Simulation summary

RPBE run on Mg2AsCl (R3m, #160), (11-20) surface, thickness t = 6.5 Å finished: IP = 4.55 eV
DFT-PBE run on TiTaN (Cmmm), (100) surface, 7.0 Å film finished: calculated band gap = 0.00 eV
PBE+D3(BJ) run on K3BiO3 (P2_13, #198) (remark: doubtful: it includes the strain energy of another functional's geometry) finished: heat of formation = -1.43 eV atom⁻¹
DFT-PBE run on GaAl3O6 (R3), Si substituting for Al (site 1 of 3), 1 in 12 (remark: doubtful: it includes the strain energy of another functional's geometry) finished: ΔE_sub = 4.21 eV
DFT (r2SCAN) run on BaThTe4 (C2/m, #12), (110) surface, thickness t = 5.7 Å finished: IP = 5.36 eV
DFT-PBE run on TiSnS4 (Imma, #74), (110) surface, thickness t = 10.2 Å finished: IP = 6.27 eV
DFT-PBE run on MoRu (P-6m2, #187) finished: average DOS within approximately ±0.2 eV of the Fermi level = 0.931 states/eV per atom, mean magnitude of the group velocity on the Fermi surface = 4.918 10⁵ m/s
DFT-PBE run on Ti2PtNiSi2 (Pmc2_1, #26) finished: V/N = 14.1 Å³/atom
MACE-MPA-0 (machine-learned potential) run on half-Heusler TiPtGe (F-43m, #216) finished: V/N = 18.0 Å³/atom
DFT (r2SCAN) run on BaSrTi2O6 (Fm-3m) (remark: doubtful: it includes the strain energy of another functional's geometry) finished: energy relative to the composition-weighted average of SrTiO3 and BaTiO3 in their Pm-3m forms = 8.267 meV per atom
DFT (r2SCAN) run on Nb2Cd3SbP3 (R3m, #160) finished: heat of formation = -0.03 eV atom⁻¹
DFT-PBE run on ordered Ga1.5Al0.5O3 (Cm, #8), neutral O vacancy (site 5 of 6), 30-site supercell, all Δμ = 0 relative to the elemental phases finished: ΔEf = 5.27 eV
DFT-PBEsol run on NaMo3Se3 (P6_3/m, #176), (0001) surface, thickness t = 6.7 Å finished: avg. NN distance rNN = 2.607 Å, film thickness measured between the outermost atomic centers = 4.521 Å, closest atom–atom distance = 2.455 Å
DFT-PBEsol run on FeAsS (P21/c) finished: cell parameter a = 5.662 Å, lattice constant b = 5.592 Å, c-axis length = 5.683 Å, density = 6.490 g/cm^3, avg. NN distance rNN = 2.223 Å, angle between the a and c axes of the conventional cell = 112.2 degrees; vs measured: a = 5.761, b = 5.684, c = 5.767 Å (single crystal, 298 K, single-crystal X-ray diffraction, on the paper's own axes), density = 6.07 g/cm³ (arsenopyrite, specific gravity)
PBE+D3(BJ) run on Mg2Hg2S3Se (R3m), (11-20) surface, 10.5 Å film finished: EA = 4.48 eV
LAK run on GeSi2O6 (C2, #5), Sb dopant on a Ge site, 1 out of 4 (remark: doubtful: it includes the strain energy of another functional's geometry) finished: ΔE_sub = 2.36 eV
DFT (LDA) run on ordered Sn0.5Ge0.5S (Cm, #8), (010) surface, thickness t = 3.9 Å finished: surface energy γ = 0.30 J m-2
PBE+D3(BJ) run on bromargyrite (AgBr) finished: V/N = 23.6 Å³/atom; vs measured: volume = 24.07 Å³/atom (diffraction)
DFT (r2SCAN) run on HgZnSeTe (P3m1), (11-20) surface, 4.3 Å film finished: surface energy γ = 0.18 J m-2
DFT-PBE run on In3PAs2 (P3m1, #156), neutral P vacancy, 24-site supercell, all Δμ = 0 relative to the elemental phases (remark: doubtful: it includes the strain energy of another functional's geometry) finished: ΔEf = 1.87 eV
DFT-PBE run on Ca2Si3C (R32, #155), neutral Ca vacancy (next to 4 C, 6 Ca and 10 Si), supercell of 24 atoms finished: avg. 1NN radial relaxation around the defect (+ outward, − inward) = -0.029 Å, largest displacement magnitude among host-lattice atoms = 0.192 Å
hybrid DFT (HSE06) run on PbSi4C5 (R3m, #160), neutral Si vacancy (site 4 of 4), supercell of 30 atoms (remark: doubtful: the step to a band edge, which was taken from another method's bands, may not hold here) finished: calculated HOMO-LUMO energy gap ΔEHL = 0.000 eV
DFT-PBE run on B2 RuAl, (110) surface, thickness t = 6.4 Å finished: work function φ = 4.71 eV
HSE06@PBE run on GeSi2N4 (P2_1/m, #11), (010) surface, thickness t = 5.9 Å finished: EA = 4.10 eV
DFT-PBEsol run on MoIr (R-3m, #166), neutral H interstitial, supercell of 32 atoms finished: largest displacement magnitude among host-lattice atoms = 0.048 Å
DFT-PBE run on marcasite-type RuAs2 (Pnnm) (remark: doubtful: it includes the strain energy of another functional's geometry) finished: heat of formation = -0.35 eV atom⁻¹
DFT (LDA) run on alpha-SnO (P4/nmm, #129), atomically thin sheet, N = 2 layers finished: EA = 3.95 eV; vs measured: SnO (P4/nmm): electron affinity = 3.8 eV (printed film about 4 nm thick, UPS)
optB88-vdW run on Zr2Ag (I4/mmm), (001) surface, 17.9 Å film (remark: doubtful: it includes the strain energy of another functional's geometry) finished: surface energy γ = 2.38 J m-2
MS2 run on FeSc2S4 (Fd-3m, #227) (remark: doubtful: it includes the strain energy of another functional's geometry) finished: heat of formation = -1.55 eV atom⁻¹
DFT (r2SCAN) run on Al2TaNbO8 (Pnc2, #30), neutral Al antisite on the Nb site, supercell of 48 atoms finished: total spin magnetic moment of the cell = 2 μ_B, largest atomic spin magnetic moment = 0.583 μ_B
DFT-PBE run on BAl5N6 (R3, #146), neutral N vacancy (site 4 of 4), supercell of 48 atoms finished: total spin magnetic moment of the cell = 0.999 μ_B, largest atomic spin magnetic moment = 0.092 μ_B
DFT-PBE run on TiSiO4 (Cmmm, #65), (010) surface, thickness t = 12.5 Å finished: calculated band gap = 1.11 eV